Calculated properties

tantalum vanadium fluoride TaVF (space group Cm), +1% equibiaxial strain in (001) by LDA → mean atomic volume 13 Å³/atom
sodium gold copper phosphide Na₄AuCuP₂ (space group C2/m) by SevenNet-0 (machine-learned potential) → formation enthalpy -0.5 eV per atom
osmium germanide OsGe (space group P2₁3) by PBEsol (remark: without LO-TO splitting) → ω_max(Γ) 310 cm⁻¹
BiSb₃Se₄Te₂ (space group Pm), +1.5% equibiaxial strain in (001) by TPSS (remark: doubtful: the gap is so narrow that the bands may be inverted) → conduction-band effective mass 0.12 mₑ
Mo2S2SeTe (space group P3m1), -3% biaxial strain in the (0001) plane by PBE+D3(BJ) → a 3.166 angstrom, c-axis lattice parameter 12.72 angstrom, crystal density 6.954 g/cm^3, mean distance to the closest neighbouring atom 2.461 angstrom, min. Mo–1NN distance 2.382 angstrom, longest Mo–X distance (X = first-shell neighbor) 2.700 angstrom
copper bromide CuBr, nanosheet by PET-MAD-S 1.6 (machine-learned potential) → mean in-plane stiffness (2D Young's modulus) 24.93 N/m
calcium zinc nitride Ca₂ZnN₂ (space group I4/mmm), -1.2% axial strain in the [110] direction by optB88-vdW → calculated smallest valence-to-conduction band gap at the same k-point 0.987 eV [observed: unstrained Ca2ZnN2 (crystalline Ca2ZnN2, I4/mmm): smallest direct gap 1.9 eV (powder)]
GeSe, nanosheet by PBEsol → a 3.943 angstrom, b 4.064 angstrom, mean distance to the closest neighbouring atom 2.503 angstrom, distance between the outermost atomic planes 2.644 angstrom, min. Ge–1NN distance 2.503 angstrom, longest Ge–X distance (X = first-shell neighbor) 2.667 angstrom
neodymium iron manganese silicide Nd₂Fe₃MnSi₄ (space group P4̄m2) by PBE → formation enthalpy -0.6 eV per atom
NiTiGe₂Si₂ (space group C2), external pressure of 5 GPa by LDA → DOS near EF (about ±0.2 eV) 0.527 states/eV per atom
CuMg₂GeO₄ (space group Cm), +1.5% axial strain in the [001] direction by r²SCAN+rVV10 → DOS near EF (about ±0.2 eV) 0.329 states/eV per atom
ordered In₀.₅Ga₁.₅O₃ (space group Cm), external pressure of 4.5 GPa by PBEsol → calculated band gap 1.9 eV [observed: In0.5Ga1.5O3 (alloy): band gap 4.55 eV (film)]
TiSiO4 (space group F-43m) by HSE06 → calculated band gap 5.7 eV
AlBAs₂ (space group R3m), +1.2% axial strain in the [11̄00] direction by PBE → hole conductivity effective mass (directional harmonic mean) 0.192 mₑ, E_strained − E_unstrained 1.149 meV/atom, uniaxial stress (+ tensile, − compressive) 1.637 GPa
alumotantite (TaAlO₄), -0.5% equibiaxial strain in (010) by PBEsol → E_strained − E_unstrained 0.807 meV/atom, mean in-plane stress σ∥ (positive = tensile) -2.256 GPa
WTaTe4 (space group P-6m2), +1.5% biaxial strain in the (0001) plane by rev-vdW-DF2 → strain perpendicular to the (0001) plane -0.931 %